First-principles data

[GFN1-xTB (tight binding)] HfTi6N7 (I4/mmm, #139), (001) biaxial strain, ε = +2%: V/N = 9.5 Å³ per atom
[SevenNet-0 (machine-learned potential)] RuCo3Si8 (R-3m, #166), at p = 2 GPa: V/N = 13.3 Å³ per atom
[PET-OMAD-S (machine-learned potential)] paratellurite (TeO2), (100) biaxial strain, ε = -3%: V/N = 14.2 Å³ per atom [measured: unstrained TeO2 (P41212): volume 14.70 Å³/atom (diffraction)]
[PET-OMat-S (machine-learned potential)] Si3CGe2 (P3m1, #156): V/N = 17.7 Å³ per atom
[r2SCAN] Rb6SbPTe8 (Amm2, #38): V/N = 43.2 Å³ per atom
[SevenNet-l3i5 (machine-learned potential)] LaSi2TaO8 (I-4m2, #119): V/N = 12.0 Å³ per atom
[PET-OMat-S (machine-learned potential)] AsBNP (P3m1): V/N = 14.3 Å³ per atom
[PBE+U] Li5Mn2Fe5O12 (C2, #5): V/N = 9.5 Å³ per atom
[SevenNet-l3i5 (machine-learned potential)] LiGaVS4 (Imma): V/N = 18.7 Å³ per atom
[SevenNet-l3i5 (machine-learned potential)] MnFe2Ni9 (P4/mmm, #123): V/N = 11.1 Å³ per atom
[PBEsol] Pd3Cu (Cmmm, #65): V/N = 13.8 Å³ per atom
[PET-OMat-S (machine-learned potential)] Co2Ge (Pnma): V/N = 11.6 Å³ per atom
[PBEsol] W2MoSi6 (C2/m), +1% biaxial strain in the (010) plane: V/N = 13.5 Å³ per atom
[rigid-ion Morse (force field)] MgZnO2 (Pm), +1% biaxial strain in the (001) plane: V/N = 9.4 Å³ per atom
[PBEsol] Ga3Al3N5Sb (Cm, #8): V/N = 13.3 Å³ per atom
[PBEsol] YLuTa2O8 (C2, #5), uniaxial strain ∥ [010]: +3%: V/N = 12.1 Å³ per atom
[PET-OMat-S (machine-learned potential)] SiMo (Pm-3m, #221): V/N = 14.1 Å³ per atom
[PBE+U] TmMn3Fe4O12 (Immm, #71): V/N = 10.6 Å³ per atom
[PBEsol] PdPt3Si4 (Amm2), +1% uniaxial strain along [010]: V/N = 14.3 Å³ per atom
[PBEsol] Fe5Co3Pt2 (P4/mmm, #123), (001) biaxial strain, ε = -1%: V/N = 11.9 Å³ per atom
[r2SCAN] Cu6Sb3As (R-3m, #166): V/N = 19.9 Å³ per atom
[PET-OMAD-S (machine-learned potential)] Ca2TiNbSe6 (P-3m1, #164): V/N = 23.6 Å³ per atom
[PBE] C40 CrSi2, uniaxial strain ∥ [0001]: -1.2%: V/N = 11.8 Å³ per atom [measured: unstrained CrSi2 (P6422): volume 12.02 Å³/atom (diffraction)]
[PBE+D3(BJ)] Ga2B2N3P (Pmm2, #25): V/N = 11.0 Å³ per atom
[LDA] SnO2 (P42/nmc): V/N = 11.1 Å³ per atom [measured: SnO2 (P42/mnm): volume 11.92 Å³/atom (diffraction)]
[EAM (force field)] NiPt (R-3m, #166): V/N = 12.7 Å³ per atom
[SevenNet-l3i5 (machine-learned potential)] MgHfO3 (Cm, #8): V/N = 11.0 Å³ per atom
[PBEsol] Sr2ZrTiO6 (I4/m, #87), at p = 1.5 GPa: V/N = 12.6 Å³ per atom
[GFN1-xTB (tight binding)] InAlP2 (P-4m2, #115), uniaxial strain ∥ [001]: -1%: V/N = 23.7 Å³ per atom
[MS2] Li2MgSn (Fm-3m, #225): V/N = 18.2 Å³ per atom
[rigid-ion Morse (force field)] thortveitite (Sc2Si2O7) (C2/m, #12), (001) biaxial strain, ε = -2%: V/N = 11.4 Å³ per atom [measured: unstrained Sc2Si2O7 (C2/m): volume 11.47 Å³/atom (diffraction)]
[PBEsol] Ru5Rh (C2/m, #12), (001) biaxial strain, ε = +2.4%: V/N = 13.9 Å³ per atom